Calculated properties

Within SCAN0, ordered Zn₀.₅Cd₀.₂₅Hg₀.₂₅S₀.₇₅Se₀.₂₅ (space group #6) is found to have a computed E_gap of 2.37 eV.
Within PBEsol+DMFT, SrCuO₆I (space group #149) (uniaxial strain ε = +1.5% along [11̄00]) is found to have a computed E_gap of 1.95 eV.
Within HSE12, HfTiN₂O (space group #107) ((110) in-plane biaxial strain of -1.6%) is found to have a computed E_gap of 2.34 eV.
Within HSE, Y₃Sc₂GaN₆ (space group #12) is found to have a computed E_gap of 1.46 eV.
Within HSE12s, ordered Mg₀.₆Zn₀.₄Te (space group #119) (uniaxial strain ε = +2.25% along [001]) is found to have a computed E_gap of 2.63 eV.
zinc silicon nitride (space group #160) was studied in PBEsol0, where its computed E_gap equals 2.76 eV.
Within GGA-PBEsol, NbIrLi (space group #189) is found to have a computed E_gap of 0.00 eV.
In the lab, GaAlO3 (alloy, R-3c) shows a band gap of 6.45 eV (film, XPS energy-loss onset). Within TASK, GaAlO₃ (space group #148) is found to have a computed E_gap of 6.13 eV.
CBiO3 (space group R-3m) was studied in sX-LDA, where its computed E_gap equals 2.07 eV.
LaPdSb (space group F-43m) was studied in HSE, where its computed E_gap equals 0.60 eV.
Within r²SCAN, Ta₄NbMo (space group #38) is found to have a computed E_gap of 0.00 eV.
Measurements on Mg0.5Zn0.5O (alloy) find a band gap of 4.5 eV (film). Within r²SCANh, ordered Mg₀.₅Zn₀.₅O (space group #156) (SL with (m, n) = (4, 4)) is found to have a computed E_gap of 2.65 eV.